First-principles data

r2SCAN meta-GGA predicts that KAgZn3O4 [Cm] (biaxial ε∥ = +1.6%, (010) plane) (remark: without LO-TO splitting) has a highest Γ-point phonon frequency of 584 1/cm.
r2SCAN meta-GGA gives Zn2Hg2SeS3 [P1] an effective mass of electrons of 0.15 mₑ.
DFT (PBEsol) gives rock-salt indium mononitride [Fm-3m] (sheared by +2.25% between the [110] and [001] axes) (remark: without LO-TO splitting) a highest Γ-point phonon frequency of 275 1/cm. As measured, InN (F-43m) has a highest zone-centre phonon of 457 cm⁻¹ (film, Raman scattering).
PET-MAD-S 1.6+D3(BJ) (machine-learned potential) gives VNIBr3 [P-1] (remark: without LO-TO splitting) a highest Γ-point phonon frequency of 1045 1/cm.
r2SCAN+D3(BJ) predicts that YCuSTe [R-3m] has a static relative permittivity of 17.2.
DFT (PBEsol) predicts that ordered Mg0.25Hg0.5Zn0.25Te [P3m1] has a compression modulus of 41 GPa.
rVV10 gives Hf2SnSTe3Se2 [P1] (remark: doubtful: the cell and its end members may not have kept one structure) a Hf2SnSSe5–Hf2SnSTe5 mixing energy (Cm endmembers as reference) of 9.355 meV atom⁻¹.
HSE06+D3(BJ) predicts that SbSe2S3F [P1] has a computed E_gap of 1.14 eV.